tetragonal strontium magnesium indium germanide SrMg2InGe (I4mm), neutral Sr vacancy defect, cell size N_atoms = 25; DFT (PBEsol); density of states N(E) averaged over approximately EF ± 0.4 eV: 0.282 states/eV per atom
tetragonal Pd2AgCu5 intermetallic (I4/mmm), Ga on the Cu site (next to 2 Ag, 6 Cu and 4 Pd), site fraction 1/20; HISS; density of states N(E) averaged over approximately EF ± 0.4 eV: 0.193 states/eV per atom
Cd4HgS4Se (P1), As substituting for S (site 4 of 4), 1 in 12; r2SCAN meta-GGA; unit-cell parameter a: 4.202 angstrom; lattice parameter b: 5.949 angstrom; lattice parameter c: 11.14 angstrom; ⟨dNN⟩ (dopant site, 4-fold coordination): 2.565 angstrom; volume change per atom: 0.620 %
orthorhombic rubidium silver bromide Rb2AgBr3 (Pnma), neutral Br vacancy defect (site 2 of 3), relative to the pure elements, supercell of 48 atoms; PET-OMat-S (machine-learned potential); formation enthalpy: 2.62 eV
monoclinic calcium phosphide CaP4(010) surface (P21/c), 10.3 Å thick; DFT-LDA; ionization energy: 4.64 eV
tetragonal ZnCN2 (zinc cyanamide) (I-42d); HSE06 hybrid DFT; unit-cell parameter a: 8.950 angstrom; lattice parameter c: 5.367 angstrom; ρ: 3.257 g/cm³; average nearest-neighbor distance: 1.413 angstrom; minimum distance between any two atoms: 1.219 angstrom; vs experimental value: a = 8.805, c = 5.433 Å (293 K, diffraction)
ScBiSe3 (P21/m), (100) surface, 13.0 Å film; r2SCAN meta-GGA; average nearest-neighbor distance: 2.694 angstrom; slab thickness d between the centres of the outermost atoms: 12.91 angstrom; minimum distance between any two atoms: 2.521 angstrom
tetragonal PuOBr (plutonium oxybromide) (P4/nmm), (100)-oriented surface, 8.1 Å thick; PBEsol+SOC; net spin moment: 1.56 Bohr magnetons per atom